Calculations on ordered Zr0.6Ti0.4Se2 [C2/m] with HSE06+D3(BJ) yield a calculated smallest direct gap of 0.637 eV.
Calculations on gittinsite (ZrCaSi2O7) with DFT-HSE06 yield a calculated smallest direct gap of 6.652 eV.
With r²SCAN0, we obtain for CCl3F3Si [C2/m] (+2.4% strain applied along the [100] axis) a calculated smallest direct gap of 9.085 eV.
With DFT-HSE06, we obtain for AlSiO3 [P-31m] a calculated smallest direct gap of 7.188 eV and a harmonic average of the effective mass of holes over crystal directions of 0.791 m₀.
Calculations on chlorine [Cmce] with QSGW yield a calculated smallest direct gap of 6.477 eV.
Calculations on GaHgCsF6 [P312] (+1.5% [11-20]/[1-100] shear strain) with SCAN0 yield a calculated smallest direct gap of 6.227 eV.
Calculations on C7H7NO3S [P-1] (at p = 6 GPa) with DFT (LDA) yield a calculated smallest direct gap of 1.385 eV.
Calculations on K2NiF4-type calcium orthogermanate (+1% strain applied along the [110] axis) with LC-ωPBE yield a calculated smallest direct gap of 11.21 eV.
Calculations on Si2H2Cl4 [P21/c] (+1% uniaxial strain along [001]) with rVV10 yield a calculated smallest direct gap of 4.428 eV.
Calculations on hexagonal Al4SiC4 (at p = 3 GPa) with B1WC yield a calculated smallest direct gap of 2.777 eV. Experimentally, Al4SiC4 (hexagonal wurtzite-type Al4SiC4, P63mc) at ambient pressure has a smallest direct gap of 3.2 eV (phase modulated spectroscopic ellipsometry).
Calculations on ordered BiGaS1.5Te1.5 [R3m] with DFT-HSE06 yield a calculated smallest direct gap of 0.732 eV.
With DFT-PBEsol, we obtain for CaMgTeSO8 [P3m1] a calculated smallest direct gap of 2.508 eV.
With DFT-PBEsol, we obtain for SnCd4O5 [I4] a calculated smallest direct gap of 1.665 eV.
Calculations on Ag4HF3 [Pm-3m] with DFT-r2SCAN yield a calculated smallest direct gap of 1.087 eV.
With DFT-HSE06, we obtain for CdGaAsSe [R3m] (on the lattice of CdGaSbSe) a calculated smallest direct gap of 0.289 eV.
With DD-r²SCANH, we obtain for wurtzite zinc(II) sulfide [P63mc] (+1.2% [1-100]/[11-20] shear strain) a calculated smallest direct gap of 3.776 eV. As measured, unstrained ZnS (2H, P63mc) has a band gap of 3.91 eV (2 K, gap at Gamma).
With r²SCAN+D3(BJ), we obtain for C2I4O2Pt2 [C2/c] (biaxial ε_∥ = +0.8%, (010) plane) a calculated smallest direct gap of 1.895 eV.
With DFT (LDA), we obtain for C8H6S2 [P21/c] a calculated smallest direct gap of 2.761 eV.
With sX-LDA, we obtain for Pb4BaS5 [Immm] a calculated smallest direct gap of 1.290 eV.
Calculations on Cs2TeCl4I2 [I4/m] with DFT-HSE06 yield a calculated smallest direct gap of 2.785 eV and a harmonic average of the effective mass of holes over crystal directions of 1.522 m₀.
With DFT-HSE06, we obtain for NaNCO [R3m] (biaxial ε_∥ = +1.2%, (0001) plane) a calculated smallest direct gap of 6.036 eV.
Calculations on germyl chloride [Cmc21] (at p = 4 GPa) with HSE06+D3 yield a calculated smallest direct gap of 6.045 eV.
Calculations on double perovskite MoZnBa2O6 with DD-RSH-CAM yield a calculated smallest direct gap of 4.622 eV.
Calculations on ramsdellite-type titania (+1.2% strain applied along the [001] axis) with DFT-HSE06 yield a calculated smallest direct gap of 4.276 eV, a total energy per atom referenced to zero strain of 0.407 meV atom⁻¹ and a tension-positive uniaxial stress of 0.954 GPa. When unstrained TiO2 (anatase, I41/amd) is measured, the smallest direct gap is 3.5 eV.
Calculations on ZrTeS2 [Pm] (+1% biaxial strain in the (001) plane) with OFR2 (remark: doubtful: the gap is so narrow that the bands may be crossed or inverted) yield a calculated smallest direct gap of 0.245 eV.
Calculations on SrGe3Te4 [Pm] (constrained to the BaGe3Te4 lattice) with evGW0@r²SCAN yield a calculated smallest direct gap of 0.964 eV and an optical transition energy (median) of 3.183 eV.
With DFT-HSE06, we obtain for WY6O12 [R-3] (at p = 8 GPa) a calculated smallest direct gap of 4.495 eV and an optical transition energy (median) of 10.61 eV.
With DFT-HSE06, we obtain for Pt3SnS8 [C2/m] ((100) in-plane biaxial strain of +2.4%, no out-of-plane cell relaxation) a calculated smallest direct gap of 1.765 eV.
Calculations on CdIn4Sb4S [R3m] with DFT-HSE06 yield a calculated smallest direct gap of 0.250 eV.
Calculations on C10H12N4O5S [P1] with DFT (LDA) yield a calculated smallest direct gap of 3.129 eV.
With DD-r²SCANH, we obtain for cubic bismuth pyrostannate a calculated smallest direct gap of 4.671 eV.
With DFT-HSE06, we obtain for KYbO2 [R-3m] (remark: 4f levels left out) a calculated smallest direct gap of 5.670 eV and a harmonic average of the effective mass of holes over crystal directions of 0.953 m₀.